DFT results

Calculations on Ba2ZrTiO6 [Amm2] (ε_[100] = -0.5%, uniaxial) with LDA+U yield a hole effective mass (harmonic mean over directions) of 1.323 m_0.
With rev-vdW-DF2, we obtain for NbVO5 [Cm] (ε_biax = +3% in the (001) plane, all other strains zero) a hole effective mass (harmonic mean over directions) of 2.319 m_0.
In the lab, PbZr0.5Ti0.5O3 (alloy, P4mm) shows a refractive index of 2.54 (film, ellipsometry at 633 nm). In the lab, PbZr0.5Ti0.5O3 (perovskite, P4mm) shows an electronic permittivity of 5.64 (film, spectroscopic ellipsometry). With DFT (LDA), we obtain for Pb2ZrTiO6 [Pmm2] a one-third of the trace of the high-frequency dielectric tensor of 6.511 and an isotropically averaged refractive index n(λ → ∞) of 2.552.
Calculations on a sheet of Nb4Te3SSe4 with DFT-PBE (remark: doubtful) yield a work function of 4.91 eV.
With PBE+D3, we obtain for rutile SnO2 (ε_biax = +2% in the (001) plane, all other strains zero) an E_strained − E_unstrained of 9.703 meV atom⁻¹ and a ⟨σ_∥⟩ (tension positive) of 5.795 GPa.
In experiments on Na2PtC2 (P-3m1), a = 4.503, c = 5.205 Å (powder). With DFT-r2SCAN, we obtain for Na2PtC2 [P-3m1] a D_calc of 4.875 g/cm^3, an average nearest-neighbor distance ⟨d_NN⟩ of 1.956 Å, a cell parameter a of 4.481 Å, a lattice parameter c of 5.193 Å and an avg. NN distance at the Na site (15 neighbors) of 3.218 Å.
Calculations on GaAl2N3 [P3m1] with DFT-PBEsol yield a formation energy from the elements of -1.17 eV atom⁻¹.
Calculations on antiperovskite Fe3RhN with DFT-PBEsol yield a DOS within ~0.2 eV of E_F of 0.962 states/eV per atom, a spin polarisation in the vicinity of the Fermi level of -21.43 % and a highest spin moment of any atom of 2.295 Bohr magnetons.
Calculations on Co3NiSi4 [R3] (at 1.5 GPa) with RPBE yield a DOS within ~0.2 eV of E_F of 0.389 states/eV per atom.
With PBE+rVV10L, we obtain for MnCo [P4/mmm] a magnetic moment of 0.00 Bohr magnetons per atom.
Calculations on Sr2ZrTiO6 [I4/m] (under biaxial strain of -1.5% in the (110) plane) with DFT-PBE yield an E_strained − E_unstrained of 6.800 meV atom⁻¹ and a ⟨σ_∥⟩ (tension positive) of -5.558 GPa.
Calculations on Cu2ScAlO4 [P-6m2] with DFT-PBEsol yield a calculated direct band gap of 2.119 eV.